Sr$_{4}$Te$_{3}$ in R$\bar{3}$m | PET-OMat-S+D3(BJ) (machine-learned potential) | volume: 40 Å³/atom
HgTe in P4$_{2}$/mnm | DFT-r2SCAN | volume: 38 Å³/atom [expt.: HgTe (F-43m): volume 33.50 Å³/atom (diffraction)]
ZrVZn in P4/nmm, at 2.5 GPa | DFT-PBEsol | volume: 16 Å³/atom
Sr$_{2}$ZnO$_{3}$ in Immm | DFT-PBEsol | volume: 14 Å³/atom
Ti$_{3}$VC$_{2}$Ge$_{2}$ in P3m1 | MS1 | volume: 13 Å³/atom
ZnPb$_{2}$Br$_{5}$Cl in Cm | DFT-PBEsol | volume: 30 Å³/atom
TiMoS$_{3}$Se in P3m1 | vdW-DF-cx | volume: 19 Å³/atom
GaAl3As2PSb in Pm, +0.5% biaxial strain in the (001) plane | DFT-PBEsol | volume: 24 Å³/atom
HfIn2Zn in I-4m2 | OFR2 | volume: 20 Å³/atom
B20 PtAl | optB88-vdW | volume: 15 Å³/atom
Rb$_{2}$BaThTe$_{4}$ in P2/m | r2SCAN+D3(BJ)-ATM+SOC | volume: 42 Å³/atom
ordered Ga$_{0.75}$Al$_{0.25}$P$_{0.5}$Sb$_{0.5}$ in P3m1 | SevenNet-0 (machine-learned potential) | volume: 25 Å³/atom
BaSrZnTeO$_{6}$ in Cm | SevenNet-0 (machine-learned potential) | volume: 14 Å³/atom
ordered Ta$_{0.75}$Nb$_{0.25}$W in P4/mmm | DFT-PBEsol | volume: 17 Å³/atom
Heusler HfPd2Sn in Fm-3m | MACE-MPA-0 (machine-learned potential) | volume: 18 Å³/atom
Fe$_{4}$Ir in I4/m, [110] axis strained uniaxially by +3% | SevenNet-0 (machine-learned potential) | volume: 12 Å³/atom
FrCsAgAlCl$_{6}$ in F$\bar{4}$3m | DFT-r2SCAN | volume: 27 Å³/atom
Ti2Cu in Fmmm | optPBE-vdW | volume: 16 Å³/atom
HfTa$_{2}$Al$_{4}$ in I4/mmm | AM05 | volume: 17 Å³/atom
CaO2 in Cmcm | AM05 | volume: 14 Å³/atom
ZrTiS4Br4 in C2 | PET-OMat-S+D3(BJ) (machine-learned potential) | volume: 24 Å³/atom
CdPb$_{3}$S$_{2}$Se$_{2}$ in Pmm2 | DFT-r2SCAN | volume: 26 Å³/atom
CaZrO$_{3}$ in R3c | DFT (LDA) | volume: 13 Å³/atom [expt.: CaZrO3 (Pm-3m): volume 12.99 Å³/atom (diffraction)]
Ca$_{3}$AlN$_{3}$ in P4/mmm | DFT-r2SCAN | volume: 16 Å³/atom
ZrTiW2Si2 in P4mm | revTPSS | volume: 16 Å³/atom
LaGdY$_{2}$Bi$_{2}$ in C2/m | SevenNet-0 (machine-learned potential) | volume: 31 Å³/atom
Pd$_{2}$Au$_{2}$Sn in I4/mmm | BEEF-vdW | volume: 18 Å³/atom
LiTiRhPb in F-43m | rMS-RPBEl | volume: 16 Å³/atom
ordered Ta$_{0.5}$Nb$_{1.5}$Ni in Amm2, under biaxial strain of -0.8% in the (100) plane | r2SCAN+SOC | volume: 15 Å³/atom
Ge2N2O in I4/mmm | WC | volume: 14 Å³/atom [expt.: Ge2N2O (Cmc21): volume 13.68 Å³/atom (diffraction)]
CN in Pnnm | DFT-r2SCAN | volume: 6 Å³/atom
SrCaO2 in P4/nmm, 4 + 4 superlattice | PET-MAD-S 1.6 (machine-learned potential) | volume: 16 Å³/atom